DFT results

crystal	symmetry	case	theory	remark	result	measured
Zn4SiGe3N8	P1	-	MACE-MPA-0 (machine-learned potential)	-	transverse acoustic velocity vT in polycrystalline form 4.181 km s⁻¹; θD^el 612.7 K	-
platinum disulfide (PtS₂)	P3̄m1	sheet, 3-layer-thick film	HSE06	-	calculated energy gap 1.11 eV	PtS2 (1T layered, P-3m1): band gap 1.03 eV (few layers, film, 3.8 nm, 77 K, STS)
Al₃AsIn₂P₄	Cm	hafnium replacing indium (Hf(In)), substitution level 1/6	PBEsol	-	energy of substitution 0.47 eV	-
Au₄P₂PbSb₂Si	Amm2	-	r2SCAN	-	near-Fermi-level density of states (DOS, window half-width ≈ 0.4 eV) 0.351 states/eV per atom	-
rocksalt lead sulfide	-	(001) surface, 12.0 Å thick film	PBE	-	surface energy 0.14 J m-2	-
Al₃CoCu	P3m1	-	MACE-MPA-0 (machine-learned potential)	-	bulk modulus B0 135 GPa	-
As2Sb2Br5ClI6	-	sheet	r2SCAN	doubtful	VBM depth below vacuum 6.95 eV	-
AuCa₂N	Cmcm	titanium replacing calcium (Ti(Ca)) (15-fold site), 12.5% Ti doping	PBE	-	calculated occupied-unoccupied gap 0.000 eV	-
Ca₄LaSr₃	Im3̄m	-	PET-OMAD-S (machine-learned potential)	-	Hill shear modulus 13.00 GPa; Young's modulus (Voigt–Reuss–Hill average) 30.81 GPa; ω_max(Γ) of the simulation cell 146.7 cm⁻¹; energy of mixing ΔE_mix (reference states: SrCa and CaLa, both in space group Pm3̄m) 39.73 meV per atom	-
ScTaB4	Pmmm	Nb substituting for Sc, 1 in 4	PBE	doubtful: it includes the strain energy of another functional's geometry	energy of substitution 0.80 eV	-
Ga₃InP₄	R3m	-	PBEsol	-	calculated largest spacing between adjacent energy levels near the Fermi level 1.008 eV; calculated occupied-unoccupied gap 1.008 eV	-
Al₆NiRh₂Ru₃	C2/m	neutral ruthenium vacancy (V(Ru)) (14-fold site), 24-atom simulation cell	PBE	-	average outward displacement of the defect's nearest neighbors -0.017 Å; largest host-atom relaxation distance 0.059 Å	-
CdPb₃Se₄	Pm3̄m	-	PBE	-	formation energy from the elements -0.51 eV per atom	-
CoCu3	Pm-3m	-	PBEsol	-	mean atomic volume 11.1 Å³/atom	-
indium phosphide (InP)	-	(110) surface, 12.6 Å thick film	PBE+D3(BJ)	doubtful: it includes the strain energy of another functional's geometry	surface energy 0.80 J m-2	surface energy 0.86 J/m² (single crystal, (110) face, indentation bend fracture)
Sn₃Te₂	P2₁/m	-	PBE	-	near-Fermi-level density of states (DOS, window half-width ≈ 0.2 eV) 0.351 states/eV per atom	-
CoIr₄NiPt₂Si₈	Cm	-	r2SCAN	doubtful: it includes the strain energy of another functional's geometry	formation energy from the elements -0.68 eV per atom	-
gallium bismuthide (GaBi)	P4/nmm	-	PBEsol	-	formation energy from the elements 0.04 eV per atom	-
Pd₃PtSi₄	Cmc2₁	-	PET-OMat-S (machine-learned potential)	-	formation energy from the elements -0.57 eV per atom	-
GeSiSn	C2/m	(001) surface, 5.3 Å film with H-terminated surfaces	PBE+D3(BJ)	-	electron affinity 3.63 eV	-
B₄Fe₃Ni	Pm	-	PBEsol	-	formation energy from the elements -0.43 eV per atom	-
Al₂Cu	Immm	tin replacing aluminum (Sn(Al)), substitution level 1/18	PET-MAD-S 1.6 (machine-learned potential)	-	energy of substitution 1.12 eV	-
Ba3Sr2CdO6	Pmmm	-	PBEsol	doubtful: the cell and its end members may not have kept one structure	energy of mixing ΔE_mix (reference states: Sr₅CdO₆ and Ba₅CdO₆, both in space group Pmmm) 53.56 meV per atom	-
C₆Si₅Ti	P3m1	neutral interstitial hydrogen (Hᵢ), 48-atom host supercell, chemical potentials taken from the elemental phases	PET-OMat-S (machine-learned potential)	-	energy of formation 0.18 eV	-